| Crystal | Space group | Functional | Remark | Calculated band gap [eV] | experiment |
|---|---|---|---|---|---|
| sodium aurate | C2/m | DFT-PBE | - | 1.2 | - |
| Dy4N2Se3 | C2/m | hybrid DFT (HSE06) | 4f levels left out | 2.2 | - |
| calcium tetrahydroborate | Cm | hybrid DFT (HSE06) | - | 6.5 | - |
| RbPaSe3 | P63/mmc | hybrid DFT (HSE06) | - | 1.3 | - |
| CuAlP2Se6 | P-31c | hybrid DFT (HSE06) | - | 1.9 | - |
| NiF3 | R-3 | r2SCAN+U | - | 1.4 | - |
| Lu6AgC2Bi | R-3m | DFT (r2SCAN) | - | 0.0 | - |
| dimagnesium silicate | Pmma | DD-r2SCANH | - | 7.6 | Mg2SiO4 (forsterite, Pnma): band gap = 8.7 eV (300 K, normal-incidence specular reflectance) |
| Na3BiO4 | P2/c | DFT (r2SCAN) | - | 1.7 | band gap = 2.61 eV (monoclinic, powder) |
| LiSrGeSe3 | P-31m | HSEsol | - | 2.4 | - |
| HgCd2O3 | C2/m | hybrid DFT (HSE06) | - | 1.2 | - |
| Mn2VSe3 | R3m | hybrid DFT (HSE06) | - | 1.9 | - |
| Hf2MnB2 | P4/mbm | DFT (r2SCAN) | - | 0.0 | - |
| BaCuScSe3 | Cmcm | HSEsol | - | 1.4 | - |
| ordered Na0.5Li0.5BaF3 | P21/c | DD-r2SCANH with spin-orbit coupling | - | 12.0 | - |
| Ca2H(BH4)3 | Cm | hybrid DFT (HSE06) | - | 5.3 | - |
| BaPbP2S6 | P21 | hybrid DFT (HSE06) | - | 3.6 | - |
| BaSc2F8 | Fm-3m | hybrid DFT (HSE06) | - | 8.7 | - |
| CoMn2F6 | Immm | r2SCAN+U | - | 3.6 | - |
| Li2BaTe2 | I4/mmm | HSEsol | - | 1.9 | - |
| La2Rh3Ir3B4 | P6/mmm | DFT (r2SCAN) | - | 0.0 | - |
| Pb2LuSbO6 | R3 | hybrid DFT (HSE06) | - | 4.1 | - |
| CsCl-type TlBr | Pm-3m | DFT-PBE | - | 2.0 | band gap = 2.68 eV (CsCl type) |
| cadmium dibromide | R-3m | HSE06+D3 | - | 1.6 | - |